First-principles data

Calculations on hcp Sr in P63/mmc with vdW-DF-cx yield an atomic volume of 48 Å³ per atom. Experimentally, Sr (Fm-3m) has a volume of 56.32 Å³/atom (diffraction).

Calculations on rhombohedral Rh2PtNiAl4 in #166 (strained +4.5% in shear between [1-100] and [0001]) with BEEF-vdW yield a density of states N(E) averaged over approximately EF ± 0.2 eV of 0.512 states/eV per atom, an energy relative to the unstrained structure of 1.100 meV/atom and a shearing stress (τ) of 0.747 GPa.

With r2SCAN+rVV10, we obtain for rhombohedral Pb4ZnS4Se in #160 an enthalpy of formation of -0.5 eV/atom.

Calculations on rhombohedral YLuAl2O6 in #148 (constrained to the YScAl2O6 lattice) with DFT-r2SCAN (remark: without LO-TO splitting) yield a maximum zone-center phonon frequency (no LO-TO splitting) of 743 1/cm.

Calculations on trigonal ZrSn2Se6 in #164 with r2SCAN+D3(BJ) yield a me* of 0.44 m_e.

Calculations on orthorhombic ordered Zr0.5Ti1.5N in #74 with MS-PBEl yield a density of states N(E) averaged over approximately EF ± 0.4 eV of 0.506 states/eV per atom.

Calculations on rhombohedral LaInSe2 in #166 with DFT-PBEsol yield a computed lowest direct bandgap of 1.509 eV.

With HSE06+D3, we obtain for monoclinic SbSeCl in #12 (+3% equibiaxial strain in (100), other strain components zero) a mean distance to the closest neighbouring atom of 2.660 Å, a shortest Se–neighbor distance in the first coordination shell of 2.592 Å and a distance from Se to its farthest first-shell neighbor of 2.794 Å.

Calculations on tetragonal Sc2TiNbGe2 in #115 with BEEF-vdW yield a density of states N(E) averaged over approximately EF ± 0.2 eV of 0.853 states/eV per atom.

With optB88-vdW, we obtain for SnV2O6 in C2/c a computed lowest direct bandgap of 0.504 eV.

With MACE-MPA-0 (machine-learned potential), we obtain for Ti2Pt2NiCuAl2 in P-4m2 (-2% uniaxial strain along [001]) (remark: without LO-TO splitting) a maximum zone-center phonon frequency (no LO-TO splitting) of 307 1/cm.

Calculations on trigonal NaLaSe2 in #164 with PET-OMAD-S (machine-learned potential) yield an enthalpy of formation of -1.6 eV/atom.

Calculations on orthorhombic ZnSiPSb in #24 with DFT-HSE06 yield a theoretical density of 4.433 g/cc, a mean distance to the closest neighbouring atom of 2.397 Å, a unit cell dimension a of 5.673 Å, a unit-cell edge length b of 5.785 Å, a cell length c of 11.24 Å and a Sb-site bond length averaged over the 4 nearest neighbours of 2.569 Å.

Calculations on tetragonal Ca2InO3Cl in #129 with MACE-MPA-0+D3(BJ) (machine-learned potential) (remark: without LO-TO splitting) yield a maximum zone-center phonon frequency (no LO-TO splitting) of 680 1/cm.

With GFN1-xTB (tight binding), we obtain for rhombohedral SnBi2Se2Te2 in #160 (-0.8% isotropic strain within the (0001) plane) (remark: without LO-TO splitting) a maximum zone-center phonon frequency (no LO-TO splitting) of 206 1/cm.

Calculations on tetragonal Zr2Au3 in #129 with DFT-PBEsol yield an atomic volume of 19 Å³ per atom.

Calculations on tetragonal ordered MnCd0.5Zn0.5O2 in #121 with DFT-PBEsol (remark: not the ground state; without LO-TO splitting) yield a maximum zone-center phonon frequency (no LO-TO splitting) of 484 1/cm.

With GFN1-xTB (tight binding), we obtain for AlGa3P4 in P3m1 an atomic volume of 22 Å³ per atom.

With DFT-PBEsol, we obtain for Sc2AgGa3 in Pmm2 (at 12 GPa) (remark: without LO-TO splitting) a maximum zone-center phonon frequency (no LO-TO splitting) of 294 1/cm.

Calculations on Sn2Sb2Te5 in Cm with DFT-r2SCAN yield an enthalpy of formation of -0.2 eV/atom.

With DFT (LDA), we obtain for cubic silicon(IV) fluoride in #217 (P = 4 GPa) a lowest zone-center optical phonon frequency (negative if imaginary) of 214.4 1/cm.

With Stillinger-Weber (force field), we obtain for monoclinic Cd3HgZn2Te5Se in #8 an atomic volume of 31 Å³ per atom.

With PET-OMAD-S (machine-learned potential), we obtain for Sr2GeSe4 in P21/m an enthalpy of formation of -1.3 eV/atom.

Calculations on Cd4HgS5 in I-4 with PET-OMAD-S (machine-learned potential) yield a lowest zone-center optical phonon frequency (negative if imaginary) of 42.15 1/cm, a Tr(κL)/3 at 300 K of 3.241 W/mK, an in-plane (⊥ c) lattice thermal conductivity at 300 K of 3.243 W/mK, a c-axis κ_lat at 300 K of 3.237 W/mK and an orientation-averaged phonon thermal conductivity at 300 K for isotopically pure material of 3.279 W/mK.

With DFT-PBEsol, we obtain for monoclinic Mg3PI3 in #6 (remark: doubtful) a directionally averaged hole effective mass (harmonic mean) of 0.619 m_e.

With PET-OMAD-S+D3(BJ) (machine-learned potential), we obtain for tetragonal ordered Sc0.5Ga0.25Al0.25N in #123 (remark: without LO-TO splitting) a maximum zone-center phonon frequency (no LO-TO splitting) of 740 1/cm.

With DFT-r2SCAN, we obtain for orthorhombic ScAuC2 in #38 a theoretical density of 7.996 g/cc, a mean distance to the closest neighbouring atom of 1.803 Å, a unit cell dimension a of 3.226 Å, a unit-cell edge length b of 4.246 Å, a cell length c of 8.063 Å and an Au-site bond length averaged over the 4 nearest neighbours of 2.335 Å.

With DFT-PBEsol, we obtain for In2GaAl3Sb6 in C222 (remark: without LO-TO splitting) a maximum zone-center phonon frequency (no LO-TO splitting) of 312 1/cm.

With AM05, we obtain for tetragonal ordered GaMo0.5W0.5O4F in #115 (remark: doubtful: it includes the strain energy of another functional's geometry) a mixing energy relative to GaMoO4F and GaWO4F in the P4/nmm structure of 0.089 meV/atom.

Calculations on V7Ru in Im-3m with N12-SX yield a density of states N(E) averaged over approximately EF ± 0.2 eV of 0.964 states/eV per atom.

With PBEsol+DMFT, we obtain for TiIr2In in I4/mmm (on the lattice of HfIr2In) a largest local d moment surviving at long times in the paramagnet of 0.000 μ_B, a max. instantaneous d moment of 1.511 μ_B and a quasiparticle mass renormalization of 1.058.

Calculations on alpha-iron disilicide (-2% axial strain in the [001] direction) with DFT-HSE06 yield an atomic volume of 12 Å³ per atom. Experiment gives unstrained FeSi2 (P4/mmm) a volume of 12.88 Å³/atom (diffraction).